At the HSE06 level, the cesium rubidium vanadium telluride CsRb$_{2}$VTe$_{4}$ [P2$_{1}$2$_{1}$2$_{1}$] shows a theoretical band gap of 1.64 eV.

According to G0W0 with spin-orbit coupling, Ca1 S4 Se4 Sn2 Sr5 [Cm] has a theoretical band gap of 1.09 eV.

At the HSE06 level, Al1 Li1 N4 [Pmn2$_{1}$] shows a theoretical band gap of 4.03 eV.

According to r2SCAN+D4, Bi6PoTe2 [P-3m1] has a theoretical band gap of 0.08 eV.

According to r2SCAN, Pd5GaAs [P4/mmm] has a theoretical band gap of 0.00 eV.

According to HSE06, orthorhombic perovskite KNbO$_{3}$ has a theoretical band gap of 3.42 eV.

According to r2SCAN, Ag2CdSiTeS3 [Cm] has a theoretical band gap of 0.95 eV.

According to HSE06, the rubidium potassium gold antimonide RbKAuSb [Pmmn] has a theoretical band gap of 1.54 eV.

At the HSE06+D3 level, P4 Pd3 S2 [Pbca] shows a theoretical band gap of 1.48 eV.

According to DD-r2SCANH with spin-orbit coupling, Ge2 O6 Zr1 [P$\bar{3}$1m] has a theoretical band gap of 6.34 eV.

According to r2SCAN, K8LiTe [P4/nmm] has a theoretical band gap of 0.00 eV.

At the r2SCAN+rVV10 level, As1 Os1 S1 [Pbca] shows a theoretical band gap of 1.16 eV. Experiment gives As1 Os1 S1 (P21/c) a band gap of 1.3 eV (powder, 300 K, optical).

At the HSE06 level, MgNb2O6 [Pbcn] shows a theoretical band gap of 5.20 eV. Experiment gives it an optical gap of 4.2 eV (single crystal, 15 K, optical absorption edge).

According to r2SCAN, the lithium aluminum niobium oxide Li$_{4}$Al$_{3}$NbO$_{8}$ [R3m] has a theoretical band gap of 2.34 eV.

According to HSE06, As3 Ge1 Ir1 Os1 [Pm] has a theoretical band gap of 0.43 eV.

At the HSE06 level, BaCa2Sn3Te3O18 [P312] shows a theoretical band gap of 4.61 eV.